Calculated properties

Compound & Space group & Case & Theory & Result & experimental value \\
\hline
diamond cubic Sn & - & (001) in-plane biaxial strain of -3% & PBE+SOC & electronic density of states near the Fermi level (within about 0.2 eV) 0.071 states/eV per atom & - \\
L21 Pd$_2$SnY & - & - & revTPSS & electronic density of states near the Fermi level (within about 0.2 eV) 0.496 states/eV per atom; Fermi velocity averaged over the Fermi surface 5.067 10⁵ m/s & - \\
B1 FRb & - & - & PBE & B$_0$ 25 GPa & bulk modulus 27.72 GPa (rock salt, 295 K, adiabatic, from single-crystal constants, ultrasonic pulse) \\
antifluorite Mg$_2$Pb & - & - & PBEsol & Poisson's ratio (Hill) 0.245; polycrystalline longitudinal sound velocity 3.647 km s⁻¹; v$_t$ (polycrystal) 2.120 km s⁻¹; θ$_D$ from elastic constants 234.8 K & Poisson's ratio 0.21, Debye temperature 275 K (from elastic constants, from measured elastic constants) \\
trigonal CSi & P3m1, No. 156 & -1% strain applied along the [1-100] axis & PBEsol & length of lattice vector a 3.062 Å; length of lattice vector c 7.843 Å; ρ$_{calc}$ 3.118 g/cm^3; ⟨d$_{NN}$⟩ 1.792 Å; minimum distance from Si to its nearest neighbors 1.881 Å; longest Si–neighbour distance in the first coordination sphere 1.899 Å & unstrained CSi (phase not stated): density 3.22 g/cm³ (true density) \\
trigonal HgSe$_2$Zn & P3m1, No. 156 & - & PET-OMAD-S (machine-learned potential) & lowest zone-centre optic mode frequency (negative when imaginary) 31.18 cm^-1 & - \\
cubic Ta & Im-3m, No. 229 & under an applied pressure of 16 GPa & WC & electronic density of states near the Fermi level (within about 0.2 eV) 1.220 states/eV per atom; Fermi velocity averaged over the Fermi surface 6.627 10⁵ m/s & - \\
rhombohedral AlCHfN & R3m, No. 160 & - & r2SCAN & ΔH$_f$ -1.0 eV per atom & - \\
hexagonal close-packed Os & - & under an applied pressure of 4.5 GPa & PBEsol & volume per atom 14 Å³ per atom & Os (P63/mmc) at ambient pressure: volume 13.99 Å³/atom (diffraction) \\
ZnO & F-43m & at 12 GPa & PBEsol & m$_e$* 0.14 mₑ & ZnO (P63mc) at ambient pressure: electron mass 0.28 m_e (density-of-states) \\
tetragonal MgO$_2$Zn & P4/mmm, No. 123 & (001) in-plane biaxial strain of +1.2% & PBEsol & volume per atom 10 Å³ per atom & - \\
Rh & Fm-3m & - & PBE & volume per atom 14 Å³ per atom & volume 13.75 Å³/atom (diffraction) \\
B2 CoGa & Pm-3m & - & PET-OMat-S (machine-learned potential) & volume per atom 12 Å³ per atom & volume 11.92 Å³/atom (diffraction) \\
trigonal AgCuGe$_2$ & P-3m1, No. 164 & - & PET-OMat-S (machine-learned potential) & G$_{Hill}$ 18.68 GPa; aggregate Young's modulus Y (VRH) 51.21 GPa; C$_{11}$ 90.43 GPa; C$_{12}$ 62.15 GPa; C$_{13}$ 42.30 GPa; C$_{33}$ 119.2 GPa & - \\
cubic NbRuSi & F-43m, No. 216 & - & LDA & volume per atom 16 Å³ per atom & - \\
trigonal As$_2$Cd$_2$Sr & P-3m1, No. 164 & - & WC & volume per atom 25 Å³ per atom & - \\
beta-W-type InNb$_3$ & - & - & PBEsol & volume per atom 18 Å³ per atom & volume 18.64 Å³/atom (diffraction) \\
hexagonal AsNb & P6$_3$/mmc, No. 194 & - & PBEsol & volume per atom 17 Å³ per atom & AsNb (I41md): volume 17.39 Å³/atom (diffraction) \\
hexagonal InGaO3 & P63/mmc & at 9 GPa & PET-MAD-S 1.6+D3(BJ) (machine-learned potential) & volume per atom 11 Å³ per atom & InGaO3 (P63/mmc) at ambient pressure: volume 11.42 Å³/atom (diffraction) \\
tetragonal O$_4$SiSn & I-4, No. 82 & -3.6% strain applied along the [001] axis & r2SCAN & calculated bandgap 4.0 eV & - \\
hexagonal CN$_2$Nb$_2$W & P-6m2, No. 187 & - & r2SCAN & electronic density of states near the Fermi level (within about 0.2 eV) 0.233 states/eV per atom; directionally averaged bare plasma frequency 2.060 eV; intraband plasma frequency ω$_p$ (E ∥ ab) 2.466 eV; ω$_p$ ∥ c 0.752 eV; ⟨ρλ⟩ (orientational average) 33.55 10⁻¹⁶ Ω m²; ρλ figure of merit for basal-plane transport 23.32 10⁻¹⁶ Ω m² & - \\
tetragonal AsKMg & P4/nmm, No. 129 & - & PBEsol & ρ$_{calc}$ 2.899 g/cm^3; ⟨d$_{NN}$⟩ 2.956 Å; length of lattice vector a 4.528 Å; length of lattice vector c 7.728 Å; mean K-site bond distance (CN = 13) 3.622 Å & a = 4.546, c = 7.716 Å \\
trigonal Al$_2$AsP & P3m1, No. 156 & - & PBE & volume per atom 22 Å³ per atom & - \\
antifluorite Na$_2$Se & - & (001) in-plane biaxial strain of +1% & PBE & volume per atom 27 Å³ per atom & unstrained Na2Se (Fm-3m): volume 26.31 Å³/atom (diffraction) \\